[SCAN] (110)-oriented cubic gallium arsenide surface, d_slab = 22.0 Å (remark: doubtful: it includes the strain energy of another functional's geometry): specific surface energy = 0.72 J m⁻²; vs experiment: surface energy = 0.87 J/m² ((110) face, fracture energy, fracture experiments)
[HSE06@PBE] (100)-oriented Tl₂ZnGeSe₄ surface (space group I4̄2m), d_slab = 7.9 Å: EA = 4.81 eV
[r²SCAN] MgZn3Cl8 (space group P1): mean Mg–neighbor distance (4 nearest neighbors) = 2.346 Å
[PBE+U] Li₂NbBiO₆ (lithium niobium bismuth oxide) (space group R3), Ti_Bi, on 1 of 4 sublattice sites: maximum site-projected spin moment = 0.106 Bohr magnetons
[GGA-PBEsol] TaNbC₂ (tantalum niobium carbide) (space group P6̄m2) (remark: doubtful): density of states N(E) averaged over approximately EF ± 0.4 eV = 0.386 states/eV per atom
[GGA-PBEsol] zinc metasilicate (ZnSiO₃) (space group C2/m), (001) slab, d_slab = 11.0 Å: EA = 4.78 eV
[GGA-PBEsol] high-temperature clinoenstatite (magnesium metasilicate) (space group C2/c), (001) slab, d_slab = 9.9 Å: calculated bandgap = 2.82 eV; vs experiment: bulk MgSiO3 (enstatite, Pbca): band gap = 8.8 eV (300 K, normal-incidence specular reflectance)
[r²SCAN] In₃AsP₂ (space group Cc): theoretical density = 5.002 g cm⁻³, mean nearest-neighbour (NN) spacing = 2.571 Å, a = 7.315 Å, lattice constant b = 12.67 Å, length of lattice vector c = 7.313 Å, β angle of the conventional unit cell = 109.5 °
[LDA] CrMnTe₂ (chromium manganese telluride) (space group P3̄m1), (112̄0) slab, d_slab = 8.2 Å: density of states N(E) averaged over approximately EF ± 0.2 eV = 0.551 states/eV per atom, DOS spin polarization near EF = -0.53 %, maximum site-projected spin moment = 4.220 Bohr magnetons
[GGA-PBEsol] Ti₃MoN₂ (titanium molybdenum nitride) (space group Imm2), (010) slab, d_slab = 6.2 Å: density of states N(E) averaged over approximately EF ± 0.2 eV = 0.996 states/eV per atom
[GGA-PBEsol] moganite (silica), (001) slab, d_slab = 13.7 Å: EA = 4.77 eV; vs experiment: SiO2 (amorphous): electron affinity = 0.9 eV (300 K, approximate)
[GGA-PBE] HfPtSi (hafnium platinum silicide) (space group Pnma), (110) slab, d_slab = 6.7 Å: work function φ = 4.16 eV
[HSE03] GaInAsBi (space group P3m1): calculated bandgap = 0.00 eV
[GGA-PBEsol] Hf₂ZrC₂N (space group C2/m): calculated bandgap = 0.00 eV
[PET-MAD-S 1.6+D3(BJ) (machine-learned potential)] Cd₂TeSe (space group P4̄m2): GH = 13.38 GPa, Young's modulus E in the Hill approximation = 36.44 GPa, enthalpy of mixing ΔH_mix from the F4̄3m end members CdTe and CdSe = 13.73 meV/atom, Poisson's ratio (Voigt–Reuss–Hill average) = 0.361, longitudinal wave speed cL in a polycrystal = 3.289 km/s, polycrystalline transverse sound velocity = 1.532 km/s
[LAK] PbSnSeTe (space group R3m), (11-20) surface, 6.7 Å film: EA = 3.93 eV
[SevenNet-l3i5+D3(BJ) (machine-learned potential)] Mg₄ZnCdO₆ (magnesium zinc cadmium oxide) (space group Pm): GH = 81.54 GPa, Young's modulus E in the Hill approximation = 208.7 GPa, highest Gamma-point phonon wavenumber of the calculated cell = 601.7 cm^-1, enthalpy of mixing ΔH_mix from the P21/m end members Mg₂ZnO₃ and Mg₂CdO₃ = 13.85 meV/atom, Poisson's ratio (Voigt–Reuss–Hill average) = 0.280, longitudinal wave speed cL in a polycrystal = 7.252 km/s
[r²SCAN] L10 PdPt (space group P4/mmm), V_Pd⁰, supercell of 32 atoms, under palladium-rich conditions (remark: doubtful: it includes the strain energy of another functional's geometry): formation energy E_f = 1.16 eV
[PET-OMat-S (machine-learned potential)] Mn2CoNi (space group P4/mmm), (110) surface, 4.0 Å film: specific surface energy = 2.14 J m⁻²
[LDA] InAlS3 (space group R-3), neutral Al vacancy, 30-atom cell, from the pure elements (remark: doubtful: it includes the strain energy of another functional's geometry): formation energy E_f = 5.03 eV
[vdW-DF-C09] NaSbTe₂ (space group R3̄m), Teᵢ⁰, 28-atom supercell, referenced to the pure elements (remark: doubtful: it includes the strain energy of another functional's geometry): formation energy E_f = 1.84 eV
[HSE] GaB₄P₅ (space group Cm): calculated largest energy gap near the Fermi level = 1.288 eV, calculated HOMO-LUMO energy gap ΔEHL = 1.288 eV
[r²SCAN] TiMo7 (space group Cmmm), Nb substituting for Ti, 1 in 4: ΔE_sub = 0.26 eV
[GGA-PBE] (110)-oriented face-centered cubic cobalt surface, d_slab = 5.0 Å: mean nearest-neighbour (NN) spacing = 2.398 Å, slab thickness between the outermost nuclei = 3.457 Å, minimum interatomic distance = 2.398 Å
[r²SCAN] 2H-WSSe, atomically thin sheet, 1 monolayer (remark: doubtful): EA = 3.44 eV
[r²SCAN] NaYAgIn (space group P4mm), (110) surface, 10.3 Å film: density of states N(E) averaged over approximately EF ± 0.2 eV = 0.560 states/eV per atom
[rVV10] ScSbSeTe2 (space group R3m): calculated bandgap = 0.79 eV
[rev-vdW-DF2] ZrSnS₄ (zirconium tin sulfide) (space group P2/m), atomically thin sheet, 1 monolayer: calculated direct gap Eg,dir = 0.823 eV
[HSE] half-Heusler ScPdSb (space group F-43m), (110) surface, 4.4 Å film: calculated bandgap = 0.87 eV; vs experiment: bulk ScPdSb (F-43m): band gap = 0.23 eV
[LDA] (112̄0)-oriented GeSi₃C₃Sn surface (space group R3m), d_slab = 6.7 Å (remark: doubtful: it includes the strain energy of another functional's geometry): specific surface energy = 1.35 J m⁻²
[MACE-MPA-0 (machine-learned potential)] Hf₃Ti₃C₂N₄ (space group Cm), V_Hf⁰ (next to 3 C and 3 N), 36-atom supercell, referenced to the pure elements: formation energy E_f = 4.74 eV
[GGA-PBEsol] tausonite (strontium titanate), Ti_Sr⁰, cell size N_atoms = 40: maximum site-projected spin moment = 1.430 Bohr magnetons